First-principles data

Q: What does optPBE-vdW give for P$_{C}$ (site 2 of 4) in ordered Si$_{1.5}$Sn$_{0.5}$C (space group P3m1, #156) (sublattice concentration 1/12)?
A: The DOS near E$_F$ (about ±0.4 eV) is 0.099 states/eV per atom.

Q: What does DFT-PBEsol give for the (001) surface of NbSn2 (space group I4/mmm) (9.3 Å film)?
A: The WF is 3.94 eV.

Q: What does MVS give for a Pt$_2$Ta(110) slab (space group Immm, #71) (11.4-Å-thick slab)?
A: The WF is 4.79 eV.

Q: What does DFT-PBEsol give for the (110) surface of Sr2MgAg (space group P4/mmm) (11.1 Å film)?
A: The specific surface energy is 0.50 J/m2.

Task: estimate the DFT-PBEsol result for an AgCrTi$_2$(110) slab (space group P4/mmm, #123) (4.3-Å-thick slab).
Answer: WF 4.16 eV

Q: What does DFT-PBEsol give for PdAu3Cu2In3 (space group P-62m)?
A: The bulk modulus is 125 GPa.

Task: estimate the DFT-r2SCAN result for H$_{i}^{×}$ in Nb$_6$TaTi (space group Amm2, #38) (32-atom supercell).
Answer: maximum host-atom displacement 0.083 angstrom

Q: What does MS0 give for Cs$_2$I$_6$Mn (space group Fm$\bar{3}$m, #225)?
A: The largest local spin magnetic moment μ$_{spin}$ is 3.333 Bohr magnetons.

Q: What does LDA+SOC give for Au$_{Sc}^{×}$ in AuPtSc (space group I4mm, #107) (27-atom supercell)?
A: The DOS near E$_F$ (about ±0.4 eV) is 0.459 states/eV per atom.

Task: estimate the DFT-PBEsol result for IrMgPtZn (space group F$\bar{4}$3m, #216).
Answer: DOS near E$_F$ (about ±0.4 eV) 0.295 states/eV per atom

Q: What does DFT-PBEsol give for F$_{O}$ (next to 2 Ca and 2 Hf) in orthorhombic CaHfO$_3$ (sublattice concentration 1/24)?
A: The calculated maximum gap around the Fermi energy is 4.597 eV and the calculated E$_{LUMO}$ − E$_{HOMO}$ is 0.000 eV.

Q: What does PBEsol+DMFT give for Cl substituting for B in HfFe5B2 (space group Immm) (25% Cl)?
A: The highest long-lived on-site d-electron moment in the paramagnetic (PM) phase is 1.927 Bohr magnetons and the largest unscreened (instantaneous) d-shell local moment is 2.387 Bohr magnetons.

Q: What does r2SCAN+rVV10 give for an AsSn(100) slab (space group I4mm, #107) (9.9-Å-thick slab)?
A: The DOS near E$_F$ (about ±0.2 eV) is 0.583 states/eV per atom.

Task: estimate the DFT-HSE06 result for an OSrTeZn(11$\bar{2}$0) slab (space group P6$_3$mc, #186) (10.4-Å-thick slab).
Answer: specific surface energy 0.42 J/m2

Task: estimate the HISS result for an ordered Cd$_{0.75}$Zn$_{0.25}$S$_{0.75}$Se$_{0.25}$(010) slab (space group Cm, #8) (4.1-Å-thick slab).
Answer: calculated band gap E$_g$ 3.81 eV

Experiment gives O2Ti (Pbcn) a band gap of 3.18 eV (powder, nanostructure, valence-loss EELS and UV-VIS diffuse reflectance).
Task: estimate the DFT-r2SCAN result for H$_{O}$ in O$_2$Ti-II (space group Pbcn, #60) (sublattice concentration 1/32).
Answer: calculated maximum gap around the Fermi energy 2.992 eV and calculated E$_{LUMO}$ − E$_{HOMO}$ 0.000 eV